Computed values

When orthorhombic Ba2S3Zn in Pnma ((001)-plane biaxial strain: -1.5%, cell clamped out of plane) is calculated with PET-OMat-S (machine-learned potential), the strain energy per atom is 3.885 meV atom⁻¹ and the average in-plane stress (σ_xx + σ_yy)/2 (tensile > 0) is -1.562 GPa.
We ran r2SCAN+D3(BJ) on matlockite-type BrCaH and found that its volume is 19.3 Å³/atom. As measured, BrCaH (P4/nmm) has a volume of 19.62 Å³/atom (diffraction).
When W3MoSe2Te6 in Pm is calculated with r2SCAN (remark: doubtful: it includes the strain energy of another functional's geometry), the formation energy is -0.26 eV atom⁻¹.
We ran MACE-MPA-0 (machine-learned potential) on orthorhombic AlCoPtTi in Pmmm and found that its formation energy is -0.71 eV atom⁻¹.
When a sheet of MgZnAsCl (+0.5% biaxial strain in its plane) is calculated with PBE, the strain energy per atom is 0.211 meV atom⁻¹ and the average in-plane stress (tensile positive) is 0.412 N/m.
We ran PET-OMat-S (machine-learned potential) on hexagonal GeTe in P6_3mc (remark: doubtful: it includes the strain energy of another functional's geometry) and found that its energy relative to the rock-salt phase is 92.94 meV atom⁻¹.
We ran AM05 on rhombohedral GeN2Zn in R3m and found that its formation energy is -0.16 eV atom⁻¹.
When orthorhombic B6Eu3Fe2Rh6 in Fmmm is calculated with PBE+U, the largest atomic spin magnetic moment is 6.700 μ_B.
When trigonal Al3AsP2 in P3m1 (under uniaxial strain of +0.75% in the [0001] direction) is calculated with LDA, the strain energy per atom is 0.536 meV atom⁻¹ and the axial stress under uniaxial loading (tensile positive) is 1.104 GPa.
We ran rSCAN on rhombohedral Al3Ga4N7 in R3m and found that its electron effective mass is 0.24 m₀.
We ran HSE06@PBE on a 2D slab of ordered Sn0.5Ge0.5Se0.5Te0.5 (uniaxial strain of +1.6% parallel to the shortest primitive vector) (remark: doubtful) and found that its VBM depth below vacuum is 4.03 eV.
We ran PBE on rhombohedral C7HfTi6 in R-3m (P = 12 GPa) and found that its lattice parameter a is 3.057 Å, its c-axis lattice parameter is 52.25 Å, its ρ_calc is 6.475 g/cm³, its ⟨d_NN⟩ is 2.154 Å, its minimum first-shell distance around Ti is 2.147 Å and its d_max from Ti to its first coordination shell is 2.148 Å.
When orthorhombic ordered Li4Si0.5Ge0.5O4 in Amm2 (under uniaxial strain of -1.6% in the [010] direction) is calculated with PBEsol, the d_max from Si to its first coordination shell is 1.665 Å and the mean lateral strain ε_lat is 0.395 %.
We ran r2SCAN on monoclinic O6V2Zn in C2 (under biaxial strain of +2.25% in the (001) plane) (remark: doubtful: the k-points may have missed a band edge, or a crossing of bands) and found that its electron effective mass is 4.28 m₀.
When HfSi2O6 in C222 is calculated with PBEsol, the theoretical VBM–CBM gap is 5.06 eV.
We ran RPBE on tetragonal ZnZr2 in I4/mmm and found that its volume is 21.0 Å³/atom.
When hcp Ag is calculated with PBE+D3(BJ), the ρ_calc is 10.55 g/cm³, the ⟨d_NN⟩ is 2.884 Å, the lattice parameter a is 2.885 Å, the c-axis lattice parameter is 4.708 Å and the average Ag-site bond length (12 nearest neighbors) is 2.885 Å. When it is measured, a = 2.93, c = 4.79 Å (diffraction). When Ag (Fm-3m) is measured, the density is 10.5 g/cm³ (bulk).
When VPtTe4 in C2/m (-1.5% uniaxial strain along [001]) is calculated with PBE+D3(BJ), the d_max from Te to its first coordination shell is 2.711 Å and the mean lateral strain ε_lat is 0.611 %.
When rhombohedral ordered Si0.5Ge0.2Sn0.3 in R3m (under biaxial strain of -1.5% in the (0001) plane) is calculated with PBEsol (remark: doubtful), the near-Fermi-level density of states (DOS, window half-width ≈ 0.2 eV) is 0.178 states/eV per atom and the strain energy per atom is 5.302 meV atom⁻¹.
When tetragonal BaO6PbZr2 in P4/mmm is calculated with r2SCAN+rVV10, the volume is 14.5 Å³/atom.
When a 2D slab of Se2W is calculated with HSEsol, the theoretical VBM–CBM gap is 2.06 eV.
When Ti2W5 in Fmmm (+2% uniaxial strain along [100]) is calculated with PBEsol, the volume is 15.8 Å³/atom.
When Rb4SnO4 in P-1 is calculated with SCAN (remark: doubtful), the harmonic average of the effective mass of holes over crystal directions is 3.362 m₀.
When rhombohedral Cd3Pr in R-3m is calculated with r2SCAN, the net magnetization is 0.00 μB/atom.
When orthorhombic CrO9W2 in Cmmm is calculated with PBE, the near-Fermi-level density of states (DOS, window half-width ≈ 0.4 eV) is 0.234 states/eV per atom, the Hill shear modulus is 107.1 GPa, the VRH Young's modulus is 265.0 GPa, the Voigt-Reuss-Hill Poisson ratio ν_VRH is 0.237, the v_L (polycrystal) is 7.612 km/s and the polycrystalline shear wave velocity is 4.468 km/s.
We ran LDA (VWN) on monoclinic TiW in P2_1/m ((001)-plane biaxial strain: +1.5%, cell clamped out of plane) and found that its near-Fermi-level density of states (DOS, window half-width ≈ 0.2 eV) is 1.216 states/eV per atom and its Fermi-surface average of v_F is 3.262 10⁵ m/s.
When tetragonal BiCuInZr in P4/nmm (under biaxial strain of -1% in the (001) plane) is calculated with PBE (remark: doubtful), the average in-plane stress (σ_xx + σ_yy)/2 (tensile > 0) is -1.583 GPa.
We ran HSEsol on trigonal MgSTe5Zn5 in P3m1 (using the CdZn5STe5 cell parameters) and found that its theoretical VBM–CBM gap is 1.43 eV.
We ran LDA (VWN) on monoclinic HfPtS4 in P2/m ((001)-plane biaxial strain: +1.6%, cell clamped out of plane) (remark: doubtful: the k-points may have missed a band edge, or a crossing of bands) and found that its electron effective mass is 0.44 m₀.
When hexagonal N2NbTi in P-6m2 is calculated with PET-OMat-S (machine-learned potential) (remark: without LO-TO splitting), the highest Γ-point phonon frequency is 614 cm⁻¹.
When rhombohedral ordered In0.75Ga0.25P in R3m (under biaxial strain of -1.6% in the (0001) plane) is calculated with PBEsol+D3(BJ), the theoretical minimum direct energy gap is 0.724 eV. When In0.75Ga0.25P (P63mc) is measured, the band gap is 1.6 eV (nanostructure, 10 K, photoluminescence assigned to band-to-band emission).
When hexagonal B2Co3Zr in P6/mmm is calculated with PBE, the formation energy is -0.57 eV atom⁻¹.